First-principles data

crystal & space group & system & method & remark & result & experiment \\
\hline
ScZrIn (10-10) & P63/mmc, #194 & slab thickness = 17.3 Å & rev-vdW-DF2 & - & work function Φ 3.8 eV & - \\
TiNi3Si8 & R-3m, #166 & Pd dopant on a Ni site (Pd_Ni) (site 2 of 2), site fraction 1/12 & LDA & - & electronic density of states near the Fermi level (within about 0.4 eV) 0.405 states/eV per atom & - \\
YFBr2 & - & Te substituting for Br in a sheet, 1 in 18 & GAM & - & conduction band minimum below the vacuum level 5.4 eV & - \\
BaCuO2 (barium cuprate) & P3121, #152 & neutral Ba monovacancy (V_Ba), 36-site supercell & r²SCAN+D3(BJ)-ATM & - & electronic density of states near the Fermi level (within about 0.4 eV) 0.500 states/eV per atom & - \\
NaLiBe2P2 (11-20) & P-3m1, #164 & slab thickness = 3.6 Å & MS1 & - & VBM depth below vacuum 4.3 eV & - \\
ThFe2Ge2 (101) & I4/mmm, #139 & slab thickness = 3.8 Å & PBEsol & - & surface energy σ 1.8 J/m² & - \\
Ni5CuGe2 & Pbam, #55 & Al dopant on a Ge site (Al_Ge), site fraction 1/8 & r²SCAN+SOC & doubtful: it includes the strain energy of another functional's geometry & substitution energy -1.0 eV & - \\
NiS2 (nickel disulfide) & - & two-dimensional crystal & HISS+SOC & - & conduction band minimum below the vacuum level 3.6 eV & - \\
Sc2SbBi (010) & Pbcm, #57 & slab thickness = 7.2 Å & HSE06 & doubtful: it includes the strain energy of another functional's geometry & surface energy σ 0.9 J/m² & - \\
MoNi2 (11-20) & P6/mmm, #191 & slab thickness = 10.1 Å & PBEsol & - & electronic density of states near the Fermi level (within about 0.2 eV) 1.180 states/eV per atom & - \\
AlB2-type manganese diboride & - & Mg dopant on a Mn site (Mg_Mn), site fraction 1/8 & PBEsol & - & electronic density of states near the Fermi level (within about 0.4 eV) 0.298 states/eV per atom; near-EF spin polarization 9.69 %; total spin magnetic moment of the cell 3.774 Bohr magnetons; max. atomic spin moment ms 2.393 Bohr magnetons & - \\
LaZrSbO6 (11-20) & P312, #149 & slab thickness = 8.1 Å & r²SCAN+D3(BJ)-ATM & - & surface energy σ 1.4 J/m² & - \\
Co8Al (001) & I4/mmm, #139 & slab thickness = 3.5 Å & PBEsol & - & electronic density of states near the Fermi level (within about 0.2 eV) 1.190 states/eV per atom; max. atomic spin moment ms 1.734 Bohr magnetons & - \\
Pb2CdS3 & Immm & (001) surface, 12.1 Å film & PBEsol & - & VBM depth below vacuum 4.5 eV & - \\
Rh2CoAl4 & P4/mmm & neutral Ar interstitial, 28-atom cell, from the pure elements & AM05 & doubtful: it includes the strain energy of another functional's geometry & formation enthalpy 5.0 eV & - \\
V11Mo (001) & Immm, #71 & slab thickness = 19.0 Å & r2SCAN & - & electronic density of states near the Fermi level (within about 0.2 eV) 1.510 states/eV per atom & - \\
ScAgZrSe4 & Imma, #74 & Lu dopant on a Sc site (Lu_Sc), site fraction 1/4 & HSE06 & - & computed largest spacing between adjacent energy levels near the Fermi level 0.991 eV; computed electronic gap between occupied and empty levels 0.991 eV & - \\
Zr2Sn2S5Se3 & P3m1 & P substituting for S (site 4 of 5), 1 in 20 & MACE-MPA-0+D3(BJ) (machine-learned potential) & - & substitution energy 2.3 eV & - \\
ZrTa5Ru8Ga2 & P2/m, #10 & - & HSE06 & - & electronic density of states near the Fermi level (within about 0.4 eV) 0.508 states/eV per atom & - \\
Au4In3Sb3 & P3m1, #156 & - & OFR2 & - & electronic density of states near the Fermi level (within about 0.4 eV) 0.402 states/eV per atom & - \\
HgCr2Se4 (mercury chromium selenide) & I41/amd, #141 & - & PBEsol & - & electronic density of states near the Fermi level (within about 0.4 eV) 0.221 states/eV per atom; near-EF spin polarization 72.39 %; max. atomic spin moment ms 2.911 Bohr magnetons & HgCr2Se4 (Fd-3m): ordered moment 3 μB (for Cr, 2 K, saturation magnetization per Cr ion) \\
YMn2Pd9 & P4/mmm, #123 & Li dopant on a Pd site (Li_Pd) (site 2 of 4), site fraction 1/18 & PBEsol & not the ground state & substitution energy -0.4 eV & - \\
TiVO4 & C2221 & (110) surface, 4.6 Å film & r2SCAN & - & max. atomic spin moment ms 0.799 Bohr magnetons & - \\
ZrNiSi & P4/nmm & (001) surface, 19.0 Å film & r2SCAN & - & work function Φ 3.0 eV & - \\